We ran PET-OMat-S (machine-learned potential) on LiFe$_{2}$ZnAs$_{2}$ (lithium iron zinc arsenide) [Pmma] and found that its minimum optical phonon frequency ω$_{min}$ at the Γ point (imaginary modes negative) is 98.04 cm^-1.
We ran PBE on a neutral V$_{\mathrm{C}}$ center (next to 2 Ge and 1 Sn) in a sheet of ordered Sn$_{0.5}$Ge$_{0.5}$C (32-atom host supercell) and found that its ionization potential is 4.4 eV.
We ran r2SCAN+D3(BJ) on a 2D sheet of 2H-WSSe (1 monolayer) (remark: doubtful) and found that its electron affinity χ is 3.4 eV.
When a neutral V$_{\mathrm{Sb}}$ center (next to 1 Ga and 3 In) in ordered In$_{0.5}$Ga$_{0.5}$As$_{0.5}$Sb$_{0.5}$ [Pm] (32-atom host supercell) is calculated with PBE, the mean radial displacement of the defect's first coordination shell (positive outward) is -0.175 angstrom and the displacement d$_{max}$ of the most displaced host atom is 0.643 angstrom.
We ran PBE on CoNiO$_{3}$ (cobalt nickel oxide) [R3c] and found that its calculated electronic band gap is 0.0 eV.
We ran PBEsol on Ti$_{4}$CN (1 0 0) [I$\bar{4}$m2] (6.2-Å-thick slab) and found that its surface energy γ is 2.1 J/m2.
When WCoB (tungsten cobalt boride) [Pnma] is calculated with SevenNet-0 (machine-learned potential), the cell volume per atom is 10 Å3/atom. Measurements on it find a volume of 10.20 Å³/atom (diffraction).
When the (1 1 0) face of FePtNi$_{2}$ intermetallic [Pmmm] (6.4-Å-thick slab) is calculated with PBE, the surface energy γ is 1.7 J/m2.
When a neutral Zr$_{\mathrm{Si}}$ center (next to 2 Hf, 5 Si, 2 Ti and 1 Zr) in ordered Hf$_{0.25}$Zr$_{0.25}$Ti$_{0.5}$Si$_{2}$ [C222] (36-atom host supercell) is calculated with PBEsol, the mean radial displacement of the defect's first coordination shell (positive outward) is 0.069 angstrom and the displacement d$_{max}$ of the most displaced host atom is 0.195 angstrom.
When AlGa2PAs2 [P1] is calculated with PBEsol, the calculated density is 4.393 g/cc, the mean nearest-neighbour distance is 2.403 angstrom, the cell length a is 6.851 angstrom, the unit-cell parameter b is 6.851 angstrom, the unit-cell parameter c is 9.688 angstrom and the average distance from Ga to its 4 nearest neighbors is 2.421 angstrom.
When the (0 1 0) face of Na$_{2}$CuO$_{2}$ (sodium copper oxide) [Immm] (9.1-Å-thick slab) is calculated with r2SCAN, the calculated electronic band gap is 0.0 eV.
We ran PET-OMAD-S (machine-learned potential) on Ta$_{2}$Nb$_{2}$C$_{3}$ (tantalum niobium carbide) [R3m] and found that its arithmetic mean of the Voigt and Reuss shear moduli is 63.23 GPa, its VRH Young's modulus is 174.8 GPa, its elastic constant C$_{11}$ is 420.1 GPa, its elastic constant C$_{12}$ is 146.6 GPa, its elastic constant C$_{13}$ is 173.8 GPa and its elastic constant C$_{33}$ is 407.2 GPa.
When In$_{2}$CS [R3m] is calculated with PBE, the cell length a is 3.849 angstrom, the unit-cell parameter c is 20.16 angstrom, the calculated density is 5.271 g/cc, the mean nearest-neighbour distance is 2.299 angstrom and the closest atom–atom distance is 2.179 angstrom.
We ran PET-OMat-S (machine-learned potential) on TiNiCuZn intermetallic [P4mm] and found that its elastic constant C$_{44}$ is 66.38 GPa and its VRH Poisson's ratio is 0.364.
We ran PBEsol on the (110) surface of Li4BaN2 [I41/amd] (4.1 Å film) and found that its surface energy γ is 1.2 J/m2.
When Sc2InAl2N5 [Cm] is calculated with PBE, the cell length a is 10.25 angstrom, the unit-cell parameter b is 3.085 angstrom and the unit-cell parameter c is 7.661 angstrom.
We ran HSE06@PBE on a 2D sheet of SnHfO$_{3}$ (tin hafnium oxide) [R$\bar{3}$] (1 monolayer) and found that its calculated lowest direct band-gap energy E$_{dir}$ is 5.006 eV.
When a (11$\bar{2}$0)-cut slab of LaGa$_{2}$ intermetallic (approx. thickness 8 Å, Cu instead of the outermost Ga) is calculated with PBEsol, the work function is 3.3 eV.
We ran PET-OMat-S (machine-learned potential) on a neutral Y-on-Ta antisite in M'-YTaO4 [P2/c] (24-atom cell, from the pure elements) and found that its formation energy is 3.9 eV.
We ran PBE on InAlNSb [P3m1] and found that its average DOS within approximately ±0.2 eV of the Fermi level is 0.229 states/eV per atom.
When Bi$_{2}$Se (bismuth selenide) [P$\bar{3}$m1] is calculated with rev-vdW-DF2 (remark: doubtful), the average DOS within approximately ±0.4 eV of the Fermi level is 0.461 states/eV per atom.
When Sr2Pb2Bi2AsCl3 [Cm] is calculated with PBE (remark: doubtful: the gap is so narrow that the bands may be inverted), the CBM effective mass is 0.22 m₀.
When a neutral H interstitial in InGaN2 [P-4m2] (32-atom cell, from the pure elements) is calculated with MACE-MPA-0 (machine-learned potential), the formation energy is 0.6 eV.
We ran SevenNet-l3i5 (machine-learned potential) on Ta$_{3}$Nb$_{3}$HgSn intermetallic [R3] and found that its compression modulus is 175 GPa.